Simulation summary

Compound; Space group; Case; Method; Remark; Result; expt.
Ga7AlSb8; Pmm2; -; LDA; doubtful: the gap is so narrow that the bands may be inverted; mean electron effective mass 0.02 electron masses; -
SnPt2Li; P63/mmc; -; r2SCAN; doubtful; density of states within about 0.2 eV of the Fermi level 0.359 states/eV per atom; -
Cd3Se3O10; P21; -; r2SCAN+D3(BJ); -; computed band gap 3.76 eV; band gap 4.39 eV (298 K, UV-vis diffuse reflectance)
ilmenite-type cadmium metastannate; -; -; SevenNet-l3i5+D3(BJ) (machine-learned potential); -; volume 13.3 Å³ per atom; -
Mo3TiSe3Te5; P3m1; +3% biaxial strain in (0001), no Poisson relaxation; optB88-vdW; -; computed band gap 0.00 eV; -
InPS2Te2; C2; under biaxial strain of -3% in the (001) plane; r2SCAN+D3(BJ); -; hole mass (harmonic mean over directions) 0.324 m_e; -
Ga2In2PAs2Sb; Pmm2; uniaxial strain ε = -1.6% along [001]; revPBE+D3(BJ); -; "energy relative to the unstrained cell 1.121 meV/atom; uniaxial stress, positive in tension -0.852 GPa"; -
scheelite lanthanum niobate; -; under biaxial strain of +1.5% in the (001) plane; PBE; -; strain normal to the (001) plane -1.302 %; -
rock-salt silver chloride; Fm-3m; under biaxial strain of -3% in the (110) plane; vdW-DF; -; "energy relative to the unstrained cell 4.174 meV/atom; mean in-plane stress, positive in tension -0.919 GPa"; -
SnWS2Te2; Imm2; +1% biaxial strain in (100), no Poisson relaxation; PBEsol; -; "density of states within about 0.4 eV of the Fermi level 0.450 states/eV per atom; energy relative to the unstrained cell 0.627 meV/atom; mean in-plane stress, positive in tension 0.427 GPa"; -
TiSnSr2O6; P4/mmm; -; PBE; -; computed band gap 1.91 eV; -
Al3GaIn2N6; Cm; under biaxial strain of +1.5% in the (001) plane; HSE06@PBE; -; computed smallest direct gap 2.809 eV; -
B2 MnV; -; -; PBEsol; -; volume 11.4 Å³ per atom; volume 12.19 Å³/atom (diffraction)
Hf2SrBaO6; P4/mmm; -; PBEsol; -; computed smallest direct gap 3.732 eV; -
SnHfPb2O6; Amm2; -; SevenNet-0 (machine-learned potential); -; formation energy -2.02 eV per atom; -
W4STe7; P3m1; -; MS2; doubtful: it includes the strain energy of another functional's geometry; formation energy -0.15 eV per atom; -